First-principles data

alpha-diarsenic tritelluride in C2/m, Ga-for-As substitution (6-fold site), 1 in every 12 substituted; r²SCAN+rVV10; unit-cell edge length b 4.018 Å; lattice parameter c 9.974 Å; average distance from the dopant site to its 6 nearest neighbors 2.842 Å; relative change in mean atomic volume -0.685 %
SnSi3 in C2/m, Ga substituting for Sn, 25% Ga; r2SCAN meta-GGA; unit-cell edge length b 3.872 Å; average distance from the dopant site to its 4 nearest neighbors 2.480 Å; relative change in mean atomic volume -3.409 %
La3GaB in C2/m; r2SCAN meta-GGA (remark: doubtful: a reported test of magnetic order or of stability may not show what is said of it); unit-cell edge length b 4.822 Å; lattice parameter c 6.994 Å
LuGaC in P21/m; r2SCAN meta-GGA; unit-cell edge length b 4.888 Å; crystal density 9.465 g/cc
MnFe2Ga3 in Cmmm; r2SCAN meta-GGA (remark: doubtful: two programs disagree under PBEsol); unit-cell edge length b 11.34 Å
Ag3F8 in P21/c; DFT (PBEsol); unit-cell edge length b 11.54 Å; lattice parameter c 7.292 Å; lattice parameter β (conventional cell) 131.8 degrees; vs experimental value: a = 5.047, b = 11.054 Å (synchrotron powder XRD, on the paper's own axes)
BeSe17 in P1; rev-vdW-DF2; unit-cell edge length b 7.092 Å; lattice parameter c 10.07 Å
In2GaP2Sb in Cm; r2SCAN meta-GGA; unit-cell edge length b 12.57 Å; crystal density 5.030 g/cc; average nearest-neighbor distance ⟨d_NN⟩ 2.478 Å; Ga–neighbour distance averaged over the 4 closest atoms 2.499 Å
magnesium metavanadate (MgV2O6) in C2/m, Br-for-O substitution (2-fold site), 1 in every 36 substituted; DFT (PBEsol); unit-cell edge length b 3.496 Å
AsOF in P21/c, P-for-O substitution, 12.5% P doping; r²SCAN+D3(BJ); unit-cell edge length b 4.682 Å; average distance from the dopant site to its 2 nearest neighbors 2.338 Å; relative change in mean atomic volume 7.157 %
AgNCO in P21/m, S-for-O substitution, 1 in every 8 substituted; r²SCAN+D3(BJ); unit-cell edge length b 5.772 Å; lattice parameter c 5.749 Å; mean distance between the dopant and the closest atom 1.610 Å; relative change in mean atomic volume 4.760 %
Ba2Mg2SiGe in Pmc21; r2SCAN meta-GGA (remark: doubtful); unit-cell edge length b 8.555 Å; lattice parameter c 8.223 Å
Hg4BeSTe4 in Cm; r2SCAN meta-GGA; unit-cell edge length b 4.436 Å; crystal density 7.271 g/cc; average nearest-neighbor distance ⟨d_NN⟩ 2.634 Å; Hg–neighbour distance averaged over the 4 closest atoms 2.760 Å
silver sesquioxide (Ag2O3) in Fdd2, Cr-for-Ag substitution, 1 in every 12 substituted; r2SCAN meta-GGA (remark: doubtful); unit-cell edge length b 13.02 Å; average distance from the dopant site to its 4 nearest neighbors 1.804 Å
Rh2NiAl3 in P2/m; r2SCAN meta-GGA; unit-cell edge length b 2.906 Å; crystal density 7.454 g/cc; average nearest-neighbor distance ⟨d_NN⟩ 2.535 Å; Ni–neighbour distance averaged over the 8 closest atoms 2.540 Å
LaIn2BiSe4 in P2/m, S-for-Se substitution (next to 2 Bi, 3 In and 1 La), 1 in every 16 substituted; r2SCAN meta-GGA (remark: doubtful: the cells may differ in a second way, such as a distortion that only some of them made, so their differences needn't come from the stated change); unit-cell edge length b 4.305 Å; lattice parameter c 8.045 Å; average distance from the dopant site to its 6 nearest neighbors 3.021 Å; relative change in mean atomic volume 0.712 %